First-principles data

Task: estimate the r2SCAN result for orthorhombic In₅NP₃As (Imm2) (remark: doubtful: the gap is so narrow that the bands may be inverted).
Answer: electron band mass 0.03 m_0

Q: What does r2SCAN give for a neutral N interstitial in TiCuAl4 (I-4m2) (24-atom cell)?
A: The electronic DOS in a window of about ±0.4 eV centered on the Fermi energy is 0.417 states/eV per atom.

Q: What does rSCAN give for a 2D sheet of monoclinic ReMoS₃Se (Pm) (thickness of 2 layers)?
A: The electronic DOS in a window of about ±0.2 eV centered on the Fermi energy is 0.449 states/eV per atom.

Q: What does MACE-MPA-0 (machine-learned potential) give for cubic MnKCsH₆ (F4̄3m)?
A: The frequency of the lowest Γ-point optical mode (negative values denote imaginary frequencies) is -168.4 cm⁻¹.

Q: What does PBEsol give for the (010) face of orthorhombic niobium(V) oxide (Nb₂O₅) (Pmmn) (slab thickness = 13.0 Å)?
A: The surface formation energy is 0.79 J/m².

Task: estimate the PBE result for monoclinic Cu₄Co (C2/m).
Answer: electronic DOS in a window of about ±0.2 eV centered on the Fermi energy 0.712 states/eV per atom, spin polarization ratio near the Fermi energy -52.50 % and maximum spin magnetic moment on a single atom 1.371 Bohr magnetons

Q: What does r2SCAN give for the (100) face of orthorhombic Sn₂Ni₃ (Pnma) (slab thickness = 3.5 Å)?
A: The electronic DOS in a window of about ±0.2 eV centered on the Fermi energy is 0.753 states/eV per atom.

In the lab, LiInO2 (I41/amd) shows an optical gap of 4.0 eV (from a Tauc plot, at an unstated temperature, by diffuse reflectance, on a powder).
Task: estimate the HSE06@PBE result for the (100) surface of LiInO2 (I41/amd) (6.5 Å film).
Answer: calculated Eg 3.22 eV

Task: estimate the PBE0@PBE result for the (101̄1) face of hexagonal lanthanum oxysulfide (P3̄m1) (slab thickness = 6.2 Å).
Answer: CBM depth below vacuum 0.73 eV

Task: estimate the HSE06 result for a neutral Sb-site vacancy (V_Sb) (site 2 of 6) in monoclinic AlInSb₂ (Cm) (36-atom simulation cell) (remark: doubtful: the step to a band edge, which was taken from another method's bands, may not hold here).
Answer: calculated ε(lowest unoccupied) − ε(highest occupied) 0.000 eV

Q: What does HSE06 give for ZnCdHg8S10 (C222)?
A: The calculated Eg is 0.68 eV.

Q: What does PBE give for a Ga-on-Rh substitution (Ga_Rh) in B2 rhodium aluminide (Pm3̄m) (site fraction 1/16)?
A: The ΔE_sub is 3.00 eV.

Task: estimate the PBE result for the (101̄0) face of hexagonal WSiC₂ (P6₃mc) (slab thickness = 10.8 Å).
Answer: surface formation energy 1.52 J/m²

Task: estimate the HSE03 result for a (10-10) film of Sr (about 7 Å thick).
Answer: calculated Eg 0.00 eV

Q: What does PET-OMat-S (machine-learned potential) give for a Cr-on-Re substitution (Cr_Re) in cubic RuReTi₂ (Fm3̄m) (site fraction 1/8)?
A: The ΔE_sub is 0.91 eV.

Experimentally, bulk GaP (zincblende, F-43m) has a smallest direct gap of 2.78 eV (300 K, at zone centre).
Q: What does HSE06@PBE give for the (110) face of zinc-blende gallium(III) phosphide (slab thickness = 7.7 Å)?
A: The calculated smallest direct gap is 2.517 eV.

Task: estimate the r2SCAN result for the (001) face of α-zirconium monosilicide (Pnma) (slab thickness = 7.9 Å).
Answer: work function Φ 3.93 eV

Q: What does r2SCAN0 give for monoclinic Al₂In₃As₂P₃ (Cm)?
A: The calculated Eg is 2.49 eV.

Task: estimate the PBE result for a (001) film of MgSiO3 (about 7 Å thick, with S for the outermost O).
Answer: IP 6.00 eV

Experiment gives the (311) surface of Cu (Fm-3m) a work function of 4.42 eV ((311) face).
Q: What does PBE give for the (311) face of face-centered cubic copper (slab thickness = 17.0 Å)?
A: The work function Φ is 4.26 eV.

Task: estimate the PET-OMat-S (machine-learned potential) result for hexagonal Ti₁₂BCSi₄ (P6̄2m).
Answer: volume 14.5 Å³ per atom

Task: estimate the LDA result for a P-on-S substitution (P_S) (next to 6 Sn) in rhombohedral Sn₂Pb₂S₃Se (R3m) (site fraction 1/12) (remark: doubtful: it includes the strain energy of another functional's geometry).
Answer: ΔE_sub 1.10 eV

Q: What does PBE give for orthorhombic NiPtGeSi (Pmn2₁) (remark: doubtful: it includes the strain energy of another functional's geometry)?
A: The E_form is -0.47 eV per atom.

Q: What does SCAN give for the (010) face of orthorhombic calcium hydride (slab thickness = 5.3 Å) (remark: doubtful: it includes the strain energy of another functional's geometry)?
A: The surface formation energy is 0.78 J/m².